Computed values

Task: estimate the GGA-PBE result for Dy3Fe2Si3 [Cmcm].
Answer: lattice constant a 4.080 Å, lattice constant b 10.52 Å and lattice constant c 13.59 Å

Task: estimate the PBE+D4 result for Cd5ZnO6 [P-3m1] (+4.5% biaxial strain in the (0001) plane).
Answer: energy relative to the unstrained cell 29.62 meV/atom and mean in-plane stress, positive in tension 8.008 GPa

Q: What does GGA-PBE give for BaSi2 [I4/mmm]?
A: The density of states within about 0.2 eV of the Fermi level is 0.386 states/eV per atom, the mean Fermi velocity is 8.510 10⁵ m/s and the energy relative to the Pnma structure is 293.7 meV/atom.

Task: estimate the GGA-PBE result for rhombohedral Ge₇Si₃ [R3m] (+0.8% biaxial strain in the (10-10) plane).
Answer: energy relative to the unstrained cell 1.406 meV/atom and mean in-plane stress, positive in tension 1.238 GPa

Q: What does r²SCAN give for CoRu2 [P-3m1]?
A: The net magnetic moment is 0.72 μB per atom.

Task: estimate the optB86b-vdW result for Zr2AgCu3 [P3m1].
Answer: formation energy 0.14 eV per atom

Task: estimate the rigid-ion Morse (force field) result for tetragonal Zr₂SrBaO₆ [P4/mmm] (-0.75% biaxial strain in the (001) plane).
Answer: volume 14.4 Å³ per atom

Task: estimate the MACE-MPA-0 (machine-learned potential) result for cubic HgTe [F4̄3m] (-0.8% uniaxial strain along [110]).
Answer: volume 37.0 Å³ per atom
Measurements on unstrained HgTe (F-43m) find a volume of 33.70 Å³/atom (diffraction).

Q: What does GGA-PBE give for trigonal PdCo [P3m1] (+2.4% uniaxial strain along [0001])?
A: The density of states within about 0.2 eV of the Fermi level is 1.062 states/eV per atom, the spin polarisation near the Fermi level is -67.88 %, the largest spin moment on one atom is 2.046 μB, the energy relative to the unstrained cell is 5.588 meV/atom and the uniaxial stress, positive in tension is 5.497 GPa.
In experiments on unstrained PdCo (alloy, Fm-3m), the ordered moment is 2 μB (for Co, neutron diffuse scattering).

Q: What does PET-MAD-S 1.6 (machine-learned potential) give for rhombohedral GaBP₂ [R3m]?
A: The shear modulus (Hill average) is 81.25 GPa, the Young's modulus (Hill average) is 196.1 GPa, the elastic constant C11 is 212.3 GPa, the elastic constant C12 is 50.51 GPa, the elastic constant C13 is 50.53 GPa and the elastic constant C33 is 284.6 GPa.

Task: estimate the PET-OMat-S (machine-learned potential) result for orthorhombic Sn₈AuCu [C222].
Answer: volume 25.6 Å³ per atom

Q: What does GGA-PBEsol give for SrPbGe2O6 [P4/mmm] (+1.5% uniaxial strain along [001])?
A: The volume is 11.2 Å³ per atom.

Q: What does HSEsol give for rutile HfO₂?
A: The computed smallest direct gap is 5.590 eV.
When HfO2 (phase not stated) is measured, the smallest direct gap is 5.9 eV.

Task: estimate the GGA-PBE result for rhombohedral Cr₂LaBO₆ [R32].
Answer: volume 10.7 Å³ per atom

Q: What does RPBE give for 4H-Au (started as P63/mmc)?
A: The density of states within about 0.2 eV of the Fermi level is 0.288 states/eV per atom, the mean Fermi velocity is 13.59 10⁵ m/s and the energy relative to the fcc structure is -0.26 meV/atom.

Q: What does mBJ give for monoclinic PtHfSe₄ [P2/m]?
A: The hole mass (harmonic mean over directions) is 0.364 m_e.